Computed values

## CsSrBi (P4/nmm), at 1 GPa
DFT (PBEsol) results
cell volume per atom: 45.6 Å^3/atom

## B3N4Sc (#215)
SG4 results
cell volume per atom: 7.7 Å^3/atom

## BaCu4Se3 (Cmcm), +1.5% biaxial strain in the (100) plane
SevenNet-0 (machine-learned potential) results
cell volume per atom: 20.8 Å^3/atom

## BiOPS2 (#129)
DFT (LDA) results
cell volume per atom: 17.5 Å^3/atom

## O3PbRu (#62), at 8 GPa
HSE12 results
density of states within about 0.4 eV of the Fermi energy: 0.073 states/eV per atom
spin polarisation of the electronic states near the Fermi level: -30.31 %
maximum spin magnetic moment on a single atom: 1.234 μB

## CoNiSc6 (#47)
DFT (r2SCAN) results
remark: doubtful: it includes the strain energy of another functional's geometry
total-energy difference E − E(ordered I4/mmm): -50.80 meV atom⁻¹

## GaMnPt2 (#225)
OFR2 results
magnetic moment per atom: 1.06 μB/atom

## NiP2U (#129), +1% biaxial strain in the (001) plane
DFT (r2SCAN) results
density of states within about 0.2 eV of the Fermi energy: 0.664 states/eV per atom
spin polarisation of the electronic states near the Fermi level: 63.91 %
maximum spin magnetic moment on a single atom: 1.693 μB

## AgAuAl2O4 (P-6m2)
ωB97X results
calculated smallest valence-to-conduction band gap at the same k-point: 6.912 eV

## Ca3GeO (#74)
PET-OMat-S+D3(BJ) (machine-learned potential) results
cell volume per atom: 20.5 Å^3/atom
experiment: Ca3GeO (Pm-3m): volume = 21.14 Å³/atom (diffraction)

## Cd3Se4Sn (#139), -3% biaxial strain in the (001) plane, other dimensions held
DFT (r2SCAN) results
density of states within about 0.2 eV of the Fermi energy: 0.146 states/eV per atom
strain energy E_s: 24.01 meV atom⁻¹
average in-plane stress (tensile positive): -5.534 GPa

## Hf2PdO (Cmcm), on the lattice of Hf2PdN
BEEF-vdW results
density of states within about 0.2 eV of the Fermi energy: 0.392 states/eV per atom